compound, space group, system, functional, volume [Å³/atom], observed
Au2Al2C3, R3m, at p = 4.5 GPa, DFT-LDA, 12.5, -
Mg2C3, Pnnm, at 12 GPa, r2SCAN+rVV10, 11.2, -
TiNb3S4Se4, P3m1, at p = 3 GPa, r2SCAN+D3(BJ), 19.7, -
D022 NbPd3, I4/mmm, -, TM, 15.1, volume = 15.01 Å³/atom (diffraction)
ordered Sn3Te0.5Se0.5, Pmm2, "(010) biaxial strain, ε = +0.8%", PET-OMAD-S (machine-learned potential), 28.2, -
CuAl, P-6m2, -, DFT (PBEsol), 15.4, CuAl (C2/m): volume = 14.03 Å³/atom (diffraction)
TiWMn4, F-43m, -, r2SCAN-L, 12.4, -
InGeP, P3m1, "(0001) biaxial strain, ε = -0.75%", SG4, 24.2, -
C7H7FO4, P-1, -, r2SCAN+D3(BJ), 9.4, -
FeMn6Pd, Pmm2, -, MACE-MPA-0 (machine-learned potential), 11.9, -
Co5RhPt2, P3m1, -, r2SCAN meta-GGA, 12.6, -
MoS2, P-6m2, "(0001) biaxial strain, ε = +1.5%", rev-vdW-DF2, 18.9, unstrained MoS2 (R3m): volume = 17.61 Å³/atom (diffraction)
Cd3AlGa2Bi3Te3, Cm, "Cm site ordering, fraction of unlike pairs = 56%", r2SCAN+D4, 33.2, -
Pb6Cd4Se4TeS5, Pm, -, r2SCAN meta-GGA, 25.9, -
Fe9Al2Si, P-3m1, -, HSE06 hybrid DFT, 12.6, -
CBrAs, R3m, "(0001) biaxial strain, ε = -1%", PET-OMat-S+D3(BJ) (machine-learned potential), 27.9, -